Simulation summary

When ThFe2Si2 (space group I4/mmm) (-3.6% uniaxial strain along [100]) is calculated with r2SCAN+rVV10, the electronic density of states near the Fermi level (within about 0.2 eV) is 0.616 states/eV per atom.
When monoclinic Hf5Ti3Ta6 (space group Pm, no. 6) is calculated with r²SCAN, the mean bond length between the Ta site and its 14 nearest neighbours is 3.133 Å.
When cubic K2SnCl6 (+2% biaxial strain in (001), no Poisson relaxation) is calculated with PBEsol, the energy relative to the unstrained structure is 0.913 meV per atom and the direction-averaged in-plane stress σip (positive for tension) is 0.588 GPa.
When triclinic HfTiZr2Se2Te6 (space group P1, no. 1) is calculated with PET-OMat-S (machine-learned potential) (remark: doubtful: it includes the strain energy of another functional's geometry), the formation energy per atom is -0.93 eV/atom.
When InAl3STe5 (space group Cm) (at 3 GPa) is calculated with r²SCAN (remark: doubtful), the electron band mass is 0.26 m0.
We ran SCAN on tetragonal Sr2STe (space group P4/nmm, no. 129) and found that its directional harmonic mean hole mass ⟨1/mh*⟩⁻¹ is 0.669 m0.
When AlB2-type MoB2 (+0.5% strain applied along the [1-100] axis) is calculated with r²SCAN, the mean atomic volume is 8.8 Å^3/atom. Experiment gives unstrained MoB2 (P6/mmm) a volume of 8.36 Å³/atom (diffraction).
We ran r²SCAN on tetragonal CaLaSe2 (space group P4/mmm, no. 123) and found that its mean atomic volume is 27.5 Å^3/atom.
We ran PET-OMat-S (machine-learned potential) on cubic MnCo7 (space group Im-3m, no. 229) (remark: without LO-TO splitting) and found that its ω_max(Γ) is 295 cm^-1.
When cubic UAuCu4 (space group F-43m, no. 216) (+0.8% strain applied along the [001] axis) is calculated with LDA (remark: not the ground state), the total magnetic moment per atom is 0.20 μB/atom.
We ran r²SCAN on Ta5Al (space group C2/m) (at 3 GPa) and found that its mean atomic volume is 17.5 Å^3/atom.
When rhombohedral KRuS3 (space group R-3m, no. 166) is calculated with r²SCAN, the formation energy per atom is -0.69 eV/atom.
When tetragonal K2BaIrO4 (space group I-4m2, no. 119) (ε_biax = -2% in the (001) plane) is calculated with r²SCAN, the total magnetic moment per atom is 0.00 μB/atom.
When monoclinic Sn3Sc2Se3Te3 (space group C2/m, no. 12) is calculated with MACE-MPA-0 (machine-learned potential), the lowest ω_opt(Γ) (< 0 if imaginary) is -73.31 cm^-1.
When trigonal InGaP2 (space group P3m1, no. 156) (ε_biax = -3% in the (0001) plane) is calculated with HSE06, the electron band mass is 0.13 m0. As measured, InGaP2 (alloy, F-43m) has an electron mass of 0.092 m_e (film, optically detected cyclotron resonance).
When trigonal SnTiPtSe6 (space group P-31c, no. 163) is calculated with r2SCAN+D3(BJ), the mean atomic volume is 23.9 Å^3/atom.
We ran TM on tetragonal USiS (space group P4/nmm, no. 129) (ε_biax = +0.8% in the (001) plane) and found that its total magnetic moment per atom is 0.59 μB/atom.
We ran GLLB-SC on Sc2S2Te (space group Immm) (+3% biaxial strain in the (001) plane) and found that its electron band mass is 0.69 m0.
We ran PBEsol on Tl2HCl (space group P4/mmm) and found that its formation energy per atom is -0.16 eV/atom.
We ran B1WC on triclinic AgGaSO (space group P1, no. 1) (ordered, space group P1, 55% unlike pairs) (remark: doubtful: a label or description may not fit the structure that was computed) and found that its calculated Eg is 1.67 eV.
When Zn6SSe2Te3 (space group Aem2) is calculated with HSE06, the formation energy per atom is -0.72 eV/atom.
We ran r²SCAN on rhombohedral Ag3NO3Se (space group R3c, no. 161) and found that its electron band mass is 0.47 m0.
We ran GFN1-xTB (tight binding) on orthorhombic Sn3Ge2 (space group Imm2, no. 44) (-1% strain applied along the [001] axis) and found that its energy relative to the unstrained structure is 0.374 meV per atom and its uniaxial stress (tension positive) is -0.378 GPa.
We ran LDA on cubic CrMn2Co (space group Fm-3m, no. 225) (ε_biax = +2.4% in the (110) plane) (remark: doubtful) and found that its M_orb for the most magnetic atomic species is 0.019 μ_B, its energy relative to the unstrained structure is 15.35 meV per atom and its direction-averaged in-plane stress σip (positive for tension) is 9.197 GPa.